[PET-OMat-S (machine-learned potential)] ZnCu4Mg [F-43m]: bulk modulus = 100 GPa
[DFT-r2SCAN] Lu3ScSe3O4 [Amm2] (remark: doubtful: the k-mesh, or the interpolation on it, may be too coarse): static εr = 47.4
[DFT-HSE06] InPd2Cu [Fm-3m], on the lattice of HfPd2In: N(E) within ~0.2 eV of EF = 0.353 states/eV per atom, average Fermi velocity = 9.571 10⁵ m/s
[MS2] Rh3W [I4/mmm], at 5 GPa: N(E) within ~0.2 eV of EF = 1.000 states/eV per atom, average Fermi velocity = 3.261 10⁵ m/s
[HSE06@PBE] SrRbCO3F [P-6m2]: computed band gap Eg = 5.99 eV
[DFT-r2SCAN] 211 MAX phase AlV2C, +4.5% uniaxial strain along [1-100]: N(E) within ~0.2 eV of EF = 0.578 states/eV per atom, strain-induced change in total energy = 21.97 meV atom⁻¹, uniaxial stress σ (positive in tension) = 12.83 GPa
[MS1] CaBaF2Br2 [P4mm]: volume = 23.1 A^3/atom
[r2SCAN+SOC] L10 CuAu, +1% uniaxial strain along [100] (remark: doubtful): strain-induced change in total energy = 0.787 meV atom⁻¹
[DD-PBE0] 1T-HfSe2, -0.8% uniaxial strain along [1-100]: computed band gap Eg = 0.92 eV; vs experimental value: unstrained HfSe2 (P-3m1): band gap 1.1 eV
[LDA+U] Sn2HfO6 [P-31m]: volume = 11.9 A^3/atom
[PET-OMat-S (machine-learned potential)] ZrCoBi [F-43m]: average κL at 300 K = 15.96 W/(m·K), mean κ_lat of the monoisotopic crystal at T = 300 K = 16.30 W/(m·K); vs experimental value: thermal conductivity 16.2 W/(m K) (polycrystal, 98.1% dense, 295 K, less the electrons' part, laser flash)
[DFT-r2SCAN] RhCo3 [Pm-3m]: net magnetic moment μ = 1.73 μB per atom
[HSE12s] ZnNiPtHf [Imm2]: N(E) within ~0.4 eV of EF = 0.463 states/eV per atom
[DFT-r2SCAN] inverse Heusler CoFe2Si [F-43m], -0.75% biaxial strain in the (001) plane: min. optical phonon freq. at Γ (imag. as negative) = 273.0 cm⁻¹
[DFT-HSE06] Ti2TaCN2 [Cm]: N(E) within ~0.2 eV of EF = 0.305 states/eV per atom, spin polarisation of the electronic states near the Fermi level = 30.21 %, largest single-site spin moment (m_max) = 0.597 μ_B
[DFT-HSE06] Ti4AuAg [P4/mmm]: ΔHf = -0.20 eV atom⁻¹
[DFT-HSE06] Ag2CaGeS4 [I222]: lattice constant a = 6.813 Å, lattice parameter b = 7.139 Å, lattice parameter c = 7.357 Å, crystallographic density Dx = 4.238 g/cm3, nearest-neighbor distance averaged over all atoms = 2.370 Å, shortest Ca–neighbor distance in the first coordination shell = 2.880 Å
[HISS] Rh10ScZr [C2/m], -1.5% uniaxial strain along [100]: computed band gap Eg = 0.00 eV
[rVV10] Sn2O3 [C2/m], +2% biaxial strain in the (001) plane, other dimensions held: min. optical phonon freq. at Γ (imag. as negative) = 55.37 cm⁻¹
[DFT-HSE06] rhombohedral Sb [R-3m], +1% biaxial strain in the (11-20) plane: volume = 31.6 A^3/atom; vs experimental value: unstrained Sb (R-3m): volume 30.20 Å³/atom (diffraction)
[DFT-r2SCAN] Ga3P2Sb [I-4m2], at 3 GPa: volume = 22.0 A^3/atom
[SG4] BaSrIn2N2 [Imma]: N(E) within ~0.4 eV of EF = 0.217 states/eV per atom, E_mix (ref. SrInN and BaInN, both P4/nmm) = 14.26 meV atom⁻¹
[WC] AlLiNa2I4 [I4/mmm]: bulk modulus = 19 GPa
[DFT (LDA)] InYF6 [Fm-3m]: computed band gap Eg = 6.10 eV